DFT results

- Cr4AgZnO8 (F-43m): DFT-HSE06 cell volume per atom 10.8 Å^3/atom
- Hf3S (P6322): DFT-PBEsol cell volume per atom 20.2 Å^3/atom
- PuGe2 (#191): MACE-MPA-0 (machine-learned potential) (remark: not the ground state) cell volume per atom 21.4 Å^3/atom; vs observed: PuGe2 (I41/amd): volume = 19.36 Å³/atom (diffraction)
- Ag2B2S3Se (#5), C2 chemical order, 46% hetero-pairs: DFT-r2SCAN cell volume per atom 16.8 Å^3/atom
- Nb2SiC (#194), -1% isotropic strain within the (0001) plane: PET-OMAD-S (machine-learned potential) cell volume per atom 13.6 Å^3/atom
- Ca4Ni4Al (#12): r²SCAN+rVV10 cell volume per atom 20.1 Å^3/atom
- NbP2 (#12), +2% isotropic strain within the (001) plane: optB88-vdW cell volume per atom 16.8 Å^3/atom
- Ag3Al5 (#8), +2% isotropic strain within the (001) plane: DFT-r2SCAN cell volume per atom 16.7 Å^3/atom
- Kr (#225), pressure: 4 GPa: r²SCAN+D3(BJ) cell volume per atom 32.1 Å^3/atom
- ε1-Cu3Ge (Pmmn), +1% biaxial strain in the (001) plane: DFT-r2SCAN cell volume per atom 12.5 Å^3/atom
- Ba2CoCuN (#123): DFT-HSE06 cell volume per atom 22.8 Å^3/atom
- TaWCo3Cu (#160): r²SCAN+rVV10 cell volume per atom 12.7 Å^3/atom
- ScOBr (#12): r²SCAN+D3(BJ) cell volume per atom 19.6 Å^3/atom; vs observed: ScOBr (Pmmn): volume = 20.36 Å³/atom (293 K, diffraction)
- Ta2Co (I4/mcm), +3% uniaxial strain along [110]: DFT-r2SCAN cell volume per atom 15.4 Å^3/atom; vs observed: unstrained Ta2Co (I4/mcm): volume = 15.49 Å³/atom (diffraction)
- BaSc2Se4O12 (#2): DFT-PBEsol cell volume per atom 15.7 Å^3/atom
- WZ InAs, +0.8% isotropic strain within the (10-10) plane: DFT-r2SCAN cell volume per atom 28.8 Å^3/atom; vs observed: unstrained InAs (F-43m): volume = 27.79 Å³/atom (diffraction)